Calculated properties

- Heusler Ru2FeSn: DFT-r2SCAN (remark: doubtful: it includes the strain energy of another functional's geometry) formation energy per atom -0.1 eV per atom
- ordered MnGa0.5Al0.5Pb [#99]: MACE-MPA-0 (machine-learned potential) elastic stiffness constant C44 20.70 GPa, Poisson's ratio from the Hill-averaged bulk and shear moduli 0.260, longitudinal wave speed c_L in a polycrystal 2.731 km/s, polycrystalline transverse sound velocity 1.556 km/s, Debye temperature Θ_D from the average sound velocity 189.7 K
- InGaAlP3 [#156], -0.75% axial strain in the [1-100] direction: DFT-PBE E(ε) − E(0) 0.456 meV atom⁻¹, σ (uniaxial, tension positive) -0.815 GPa
- MgCd3Zn2O6 [#8], ε_biax = -0.8% in the (001) plane: SevenNet-l3i5 (machine-learned potential) mean atomic volume 14 Å3/atom
- Y2NbTe2S [#164], lattice fixed to that of Y2SbTe2S: DFT-r2SCAN average nearest-neighbor distance 2.885 angstrom, average distance from the Nb site to its 6 nearest neighbors 2.964 angstrom
- H4ScNF4 [#140], external pressure of 6 GPa: DFT (LDA) (remark: doubtful) directionally averaged hole effective mass (harmonic mean) 1.374 m_0
- Co4NiSi10 [#166], ε_biax = +1.6% in the (10-10) plane: DFT-PBEsol mean density of states in a window of roughly ±0.4 eV centred on E_F 0.279 states/eV per atom
- cubic perovskite silver metaniobate: GW (G0W0@LDA) calculated minimum vertical band gap 2.915 eV; vs measured: AgNbO3 (Pbcm): band gap = 2.8 eV (polycrystal, UV-vis absorption)
- Bi2O2Se [I4/mmm], +4.5% uniaxial strain along [001], other dimensions held: DFT-PBEsol (remark: without LO-TO splitting) top zone-centre optical mode 424 cm^-1
- ordered Ta0.5Nb0.5N [#51], +1% axial strain in the [010] direction: RPBE mean density of states in a window of roughly ±0.2 eV centred on E_F 0.192 states/eV per atom, E(ε) − E(0) 1.533 meV atom⁻¹, σ (uniaxial, tension positive) 4.742 GPa
- MnFe [#221]: BLYP mean density of states in a window of roughly ±0.2 eV centred on E_F 1.148 states/eV per atom, Fermi-surface average of v_F 3.238 10⁵ m/s, spin polarization near E_F 47.68 %, maximum site-projected spin moment 1.867 μB
- Na5Cl4Br [I4/mmm]: DFT-PBEsol mean atomic volume 23 Å3/atom
- ordered In0.5Ga0.5Se [#186], ε_biax = -0.5% in the (0001) plane: PBE+D3(BJ) mean atomic volume 27 Å3/atom
- PdAuSn8 [#21]: PET-OMat-S (machine-learned potential) min. optical phonon freq. at Γ (imag. as negative) 33.38 cm^-1
- LiRh3 [Imm2], -1.6% biaxial strain in the (100) plane: DFT-PBE (remark: doubtful) E(ε) − E(0) 7.981 meV atom⁻¹
- ordered PbHf0.5Ti0.5O3 [#225], +2.4% [110] uniaxial strain, lateral dimensions fixed: DFT-r2SCAN (remark: doubtful) directionally averaged hole effective mass (harmonic mean) 0.485 m_0, E(ε) − E(0) 5.636 meV atom⁻¹
- SbScSe2Te [#160]: PBE+D3(BJ) mean atomic volume 26 Å3/atom
- TaWRh3Cu [#160]: DFT (LDA) mean atomic volume 14 Å3/atom
- ordered W0.25Mo0.75S2 [#187]: DFT-PBE directionally averaged hole effective mass (harmonic mean) 0.692 m_0
- Ca4CI4 [I4/mmm], at 3 GPa: DFT-PBEsol mean atomic volume 26 Å3/atom
- β-Ga2O3 [C2/m], +1.2% biaxial strain in the (001) plane: MACE-MPA-0+D3(BJ) (machine-learned potential) mean atomic volume 11 Å3/atom; vs measured: unstrained Ga2O3 (C2/m): volume = 10.44 Å³/atom (273 K, diffraction)
- Ta2TiC3 [#164]: DFT-PBE (remark: doubtful) total DOS at the Fermi energy 0.335 states/eV per atom
- cubic aluminium arsenide, ε_biax = -0.8% in the (110) plane: DFT-PBE (remark: doubtful: the result may have an error that comes from the set-up or the analysis) effective mass of electrons 0.33 m_0; vs measured: unstrained AlAs (F-43m): electron mass = 0.71 m_e (low temperature)
- ordered ScIn0.5Ga0.5Se3 [#146]: DFT-HSE06 calculated energy gap 1.7 eV